First-principles data

Pb2HgO3 in C2/c, No. 15 by r2SCAN+rVV10 -> K_0 30 GPa
KNa3Be2I8 in Pmc21 by r2SCAN+rVV10 -> K_0 13 GPa
hexagonal Al4SiC4 by r2SCAN meta-GGA -> K_0 163 GPa; vs measured: bulk modulus 182 GPa (powder, 295 K, energy-dispersive synchrotron X-ray diffraction to 6 GPa)
Th3Rh2SnSb2 in P3m1, No. 156 by r2SCAN meta-GGA -> K_0 93 GPa
NaSrTi2VSiO10 in C2, No. 5 by r2SCAN meta-GGA -> K_0 98 GPa
LiV3N4 in Cmmm, No. 65, spin polarisation off by r2SCAN meta-GGA -> K_0 276 GPa
RbBrF2 in R-3m, No. 166 by r2SCAN+rVV10 -> K_0 26 GPa
ScHfAl3C4 in P63mc by r2SCAN meta-GGA -> K_0 189 GPa
Sm3Ga5SnO14 in P3, No. 143 by r2SCAN meta-GGA -> K_0 144 GPa
zinc carbodiimide (ZnCN2) in R-3m, No. 166 by r2SCAN+rVV10 -> K_0 129 GPa
Zr2Pd2GaBi in I-42d, No. 122 by r2SCAN meta-GGA -> K_0 122 GPa
Li2SiF6 in P-31m, no spin by r2SCAN meta-GGA -> K_0 72 GPa